First-principles data

[HSE06] triclinic LiBaAl3N4 (space group P-1): calculated least direct gap = 3.78 eV, calculated band gap with spin-orbit coupling = 3.69 eV, density = 4.33 g/cm³, energy above competing phases = 21 meV/atom
[r2SCAN] HfNb3O6 (space group R-3): shear modulus = 69 GPa, Young's modulus = 181 GPa
[r2SCAN+U] gamma′-V2O5: calculated least direct gap = 2.33 eV; vs measured: V2O5 (Pmmn): smallest direct gap = 2.3 eV (powder, diffuse reflectance)
[a search for surface states (r2SCAN+rVV10)] orthorhombic RaIn2Te4 (space group Cccm): calculated semilocal surface band gap = 1.51 eV
[r2SCAN] orthorhombic MgAs (space group Pbca): density = 3.67 g/cm³, energy above competing phases = 106 meV/atom, cohesive energy = 2.86 eV/atom
[r2SCAN] rhombohedral Zn8Be24PdTe31 (space group R3m): calculated band gap with spin-orbit coupling = 1.61 eV
[r2SCAN] FeCo2B3 (space group Pnma), (110) surface: surface energy = 2.44 J/m2
[HSEsol] tetragonal LiCu2AsS4 (space group I-4): calculated band gap = 1.67 eV